Calculated properties

Calculations on 2H-CuGaO2 with LAK yield a computed smallest direct gap of 2.417 eV. In the lab, CuGaO2 (Pna21) shows a band gap of 1.47 eV (powder, diffuse reflectance absorption edge).

With HSEsol, we obtain for Rb2TeBr4I2 (C2/m) a computed smallest direct gap of 2.570 eV.

With rev-vdW-DF2, we obtain for Mg2V2O7 (P-1) (under biaxial strain of -3% in the (010) plane, other dimensions fixed) a computed smallest direct gap of 2.708 eV.

Calculations on Rb2HfBr4I2 (C2/m) (uniaxially strained by -1.2% along [010]) with HISS yield a computed smallest direct gap of 4.342 eV.

Calculations on Na5CuSbAs (R3m) with HSE06 yield a computed smallest direct gap of 1.162 eV.

With HSE06, we obtain for NaLaTe2 (R-3m) a computed smallest direct gap of 2.854 eV.

Calculations on Na2SrGeBr6 (R3) with HSE06 yield a computed smallest direct gap of 4.550 eV.

With MVS, we obtain for Ta2O5 (Cmmm) ((100) in-plane biaxial strain of +2.4%) a computed smallest direct gap of 3.464 eV. When unstrained Ta2O5 (Amm2) is measured, the band gap is 4.0 eV (powder, diffuse reflectance).

Calculations on BeZn4Se3Te2 (Imm2) (uniaxially strained by -1% along [010]) with optB88-vdW+U yield a computed smallest direct gap of 1.455 eV.

With HSE06, we obtain for Ba2CdO3 (Immm) (at the lattice parameters of Sr2CdO3) a computed smallest direct gap of 3.815 eV.

Calculations on BaYAgS3 (Cmcm) with SCAN+rVV10 yield a computed smallest direct gap of 2.225 eV.

Calculations on SnSiO4 (I-4) with HSE06 yield a computed smallest direct gap of 5.434 eV.

With HSE06, we obtain for Cs2AuBr (R3m) (at the lattice parameters of Cs2AuI) a computed smallest direct gap of 3.632 eV.

With PBE0-1/3, we obtain for In3Al2GaSb6 (P31m) (under biaxial strain of +1.5% in the (0001) plane, other dimensions fixed) a computed smallest direct gap of 1.767 eV, a total energy per atom referenced to zero strain of 5.577 meV atom⁻¹ and an average in-plane stress (tensile positive) of 1.821 GPa.

With HSE06, we obtain for GaAlN2 (P4/mmm) (at 6 GPa) a computed smallest direct gap of 3.951 eV.

Calculations on BaGeAs2O8 (C2/m) ((001) in-plane biaxial strain of -3%) with HSE06 yield a computed smallest direct gap of 5.253 eV.

With r²SCAN, we obtain for AgInSe2O8 (C2/m) a computed smallest direct gap of 1.490 eV.

With CAM-B3LYP, we obtain for theta-Al2O3 ((001) in-plane biaxial strain of +1%) a computed smallest direct gap of 10.12 eV. Experimentally, unstrained Al2O3 (sapphire, R-3c) has a band gap of 9.25 eV.

Calculations on MgTe (F-43m) (-3.6% uniaxial strain along [001], other dimensions held) with PBEsol yield a computed smallest direct gap of 2.441 eV. When unstrained MgTe (zincblende, F-43m) is measured, the band gap is 3.4 eV (direct, low temperature).

Calculations on MgCd2SeSTe (Cm) (+3% biaxial strain in the (001) plane, other dimensions held) with WC yield a computed smallest direct gap of 0.795 eV.

Calculations on SrLaBiS (R3m) with AM05 (remark: doubtful: the gap is so narrow that the bands may be crossed or inverted) yield a computed smallest direct gap of 0.510 eV.

Calculations on TlAgS (P-6m2) with HSE06 yield a computed smallest direct gap of 0.855 eV.

Calculations on InAlSb2 (Pmm2) with DD-RSH-CAM yield a computed smallest direct gap of 0.870 eV.

With HSE06, we obtain for Mg3STe2 (P-3m1) ((10-10) in-plane biaxial strain of -1%) a computed smallest direct gap of 2.005 eV, a total energy per atom referenced to zero strain of 1.702 meV atom⁻¹ and an average in-plane stress (tensile positive) of -1.199 GPa.

Calculations on SnPtS4 (Imma) (at the lattice parameters of SnPtSe4) with PBEsol yield a computed smallest direct gap of 1.164 eV.

Calculations on MgO (I4/m) with HSE06 yield a computed smallest direct gap of 5.035 eV. When MgO (Fm-3m) is measured, the band gap is 7.8 eV.

Calculations on B3As2Sb (I-4m2) (under +2.25% shear between [001] and [110]) with HSE06 yield a computed smallest direct gap of 1.522 eV.

With HSE06, we obtain for Pb3Zr2HfO9 (P3m1) a computed smallest direct gap of 4.198 eV.

With HSE06, we obtain for Ba5Ta4O15 (P-3m1) (+1.6% uniaxial strain along [1-100]) a computed smallest direct gap of 4.637 eV, a total energy per atom referenced to zero strain of 2.191 meV atom⁻¹ and a uniaxial stress (+ tensile, − compressive) of 3.006 GPa.

Calculations on MgZn4SeTe4 (R3m) (P = 2 GPa) with HSE06 yield a computed smallest direct gap of 1.791 eV.

With HSE06, we obtain for ScBiS3 (R3c) a computed smallest direct gap of 2.481 eV.

Calculations on h-ScN (P63/mmc) with PBEsol yield a computed smallest direct gap of 1.055 eV. When ScN (rock-salt, Fm-3m) is measured, the smallest direct gap is 2.1 eV.